{"formula": "Ba2SrTi3O9", "sg": "P-3m1", "xc": "rigid-ion Morse (force field)", "elastic constant C44 [GPa]": 76.99, "Poisson's ratio (Voigt–Reuss–Hill average)": 0.270, "polycrystalline longitudinal sound velocity [km s⁻¹]": 7.045, "transverse wave speed cT in a polycrystalline solid [km s⁻¹]": 3.957, "Debye temperature (elastic) [K]": 563.6}
{"formula": "lithium bismuth niobium oxide (Li2BiNbO6)", "sg": "Amm2", "case": "uniaxially strained by +3% along [010]", "xc": "LAK", "remark": "doubtful", "conduction-band effective mass [m₀]": 0.65}
{"formula": "Si3CGe2", "sg": "Imm2", "case": "(001) biaxial strain, ε = +3%", "xc": "DFT (PBEsol)", "near-Fermi-level density of states (DOS, window half-width ≈ 0.2 eV) [states/eV per atom]": 0.078, "strain energy per atom [meV per atom]": 15.87, "mean in-plane stress σ∥ (positive = tensile) [GPa]": 4.969}
{"formula": "cesium lithium vanadium oxide (Cs2LiVO4)", "sg": "Cmc2_1", "case": "(001) biaxial strain, ε = -1%", "xc": "DFT (PBEsol)", "lattice parameter along the a axis [Å]": 5.939, "lattice constant b [Å]": 12.00, "cell parameter along the c axis [Å]": 8.181, "density ρ [g/cm3]": 4.416, "mean NN distance [Å]": 2.071, "shortest bond length from Li to its first coordination sphere [Å]": 1.895, "experimental value": "Cs2LiVO4 (Cmc21): a = 6.105, b = 12.226, c = 8.155 Å (on the paper's own axes)"}
{"formula": "barium strontium zirconium oxide (BaSrZr2O6)", "sg": "P4/mmm", "case": "(001) biaxial strain, ε = -4.5%", "xc": "r2SCAN+rVV10", "calculated minimum direct band gap [eV]": 3.893}
{"formula": "intermetallic MnFe2CoNi8", "sg": "C2/m", "case": "uniaxially strained by +2% along [100]", "xc": "SevenNet-0 (machine-learned potential)", "atomic volume [Å3/atom]": 11}
{"formula": "barium tin zirconium oxide (BaSnZr2O6)", "sg": "Pmm2", "case": "(001) biaxial strain, ε = -1%", "xc": "DFT (PBEsol)", "conduction-band effective mass [m₀]": 0.77}
{"formula": "YSc2In2N5", "sg": "P-1", "xc": "PBE0+D3(BJ)-ATM", "calculated electronic band gap [eV]": 3.3}
{"formula": "lanthanum bismuth aluminum oxide (LaBiAl2O6)", "sg": "P4_2/mcm", "xc": "r2SCAN+D3(BJ)", "conduction-band effective mass [m₀]": 0.49}
{"formula": "rubidium lithium tantalum oxide (RbLiTa2O6)", "sg": "R32", "case": "at a pressure of 10 GPa", "xc": "DFT (PBEsol)", "volumetric strain [%]": -6.702}
{"formula": "lead scandium niobium oxide (Pb2ScNbO6)", "sg": "Amm2", "case": "uniaxially strained by +1.5% along [100]", "xc": "DFT (PBEsol)", "hole effective mass (harmonic mean over directions) [m₀]": 0.588, "strain energy per atom [meV per atom]": 1.542, "stress along the uniaxial loading direction (positive for tension) [GPa]": 2.572}
{"formula": "ordered GaAs0.5Sb0.5", "sg": "Pmm2", "case": "(100) biaxial strain, ε = -2.4%", "xc": "DFT (PBE)", "strain energy per atom [meV per atom]": 11.69, "mean in-plane stress σ∥ (positive = tensile) [GPa]": -2.843}
{"formula": "ordered Ta0.25Nb0.75N", "sg": "Pmm2", "xc": "DFT (PBEsol)", "atomic volume [Å3/atom]": 11}
{"formula": "Be3Cd2S4Te", "sg": "R3m", "xc": "PET-OMat-S (machine-learned potential)", "lowest q = 0 optical phonon frequency ν_opt (minus sign if imaginary) [cm-1]": 29.49}
{"formula": "Ge8Si7C", "sg": "Cm", "case": "uniaxially strained by -1.6% along [001]", "xc": "DFT (LDA)", "near-Fermi-level density of states (DOS, window half-width ≈ 0.4 eV) [states/eV per atom]": 0.083, "strain energy per atom [meV per atom]": 2.104, "stress along the uniaxial loading direction (positive for tension) [GPa]": -2.111}
{"formula": "InAl3N4", "sg": "Pm", "xc": "PET-MAD-S 1.6 (machine-learned potential)", "atomic volume [Å3/atom]": 12}